At the r²SCAN level, KHS [R3m] shows an atomic volume of 23.1 Å3/atom.
According to r2SCAN, static, by perturbation theory, ZnAlSbTe [Cc, no. 9] has a static Kurtz–Perry effective NLO coefficient d_KP of 62.26 pm/V and a maximum co-polarised NLO coefficient d in the static limit of 88.13 pm/V.
At the r2SCAN, averaged at 300 K level, orthorhombic silver aluminate shows an average hole effective mass of 3.267 m0.
At the PET-MAD, by classical dynamics level, dicalcium magnesium disilicate [P-421m, no. 113] (temperature: 1600) shows a linear thermal expansivity α averaged over 300–1600 K in MD with a foundation potential of 12.2 ×10⁻⁶ K⁻¹.
According to r²SCAN, La5ScTl2 [P4/mmm] has a net spin moment of 0.00 μB/atom.
According to r2SCAN+D4, Li2BiSeBr3 [R3m, no. 160] has a smallest separation ΔE_min to the next band for near-edge hole states of 0.78 eV, an effective hole mass m_h* along the direction of smallest mass of 1.64 m0, a hole effective mass in the heaviest direction of 10 m0, a splitting between the top two valence bands at the VBM of 0.94 eV and a hole effective mass averaged in the layer plane of 1.64 m0.
At the r²SCAN level, ZnHf(BO3)2 [R-3, no. 148] shows a formation energy from the elements of -2.75 eV per atom.
At the r²SCAN level, zircon (ZrSiO4) shows a frequency of the highest optical mode at q = 0 neglecting LO–TO splitting of 1011 cm-1, a frequency of the most intense Raman mode in the 700–1400 cm⁻¹ range of 1011 cm-1, an absolute Raman efficiency of the dominant line in the 700–1400 cm⁻¹ window of 101.4 10⁻⁹ per cm and steradian, a total Raman scattering efficiency in the 700–1400 cm⁻¹ range (excluding LO modes) of 111.1 10⁻⁹ per cm and steradian and an integrated intensity of the strongest Raman peak between 700 and 1400 cm⁻¹ relative to the whole spectrum of 33 %. In the lab, ZrSiO4 (I41/amd) shows a highest zone-centre phonon of 1008 cm⁻¹ (zircon, tetragonal, Raman spectroscopy).
According to r2SCAN+rVV10, ThRh3Ga2 [P6/mmm, no. 191] has a transport spin polarization (negative if minority spins dominate) of 0.0 %, a root-mean-square band velocity at E_F of 7.33 10⁵ m/s, a min. plasma freq. over all directions of 3.04 eV, a bulk resistivity times mean free path, ρ_0λ of 16.9 10⁻¹⁶ Ω m², a best-axis resistivity scaling figure of merit ρ_0 × λ of 8.1 10⁻¹⁶ Ω m² and a highest ρλ among the transport axes of 36.6 10⁻¹⁶ Ω m².
At the r²SCAN level, BaSiH [Cmcm] shows a net spin moment of 0.00 μB/atom.
According to HSE06, TlInI2 [Amm2, no. 38] has a calculated band-gap energy of 1.97 eV.
At the r²SCAN level, layered LiRhO2 shows a net spin moment of 0.00 μB/atom.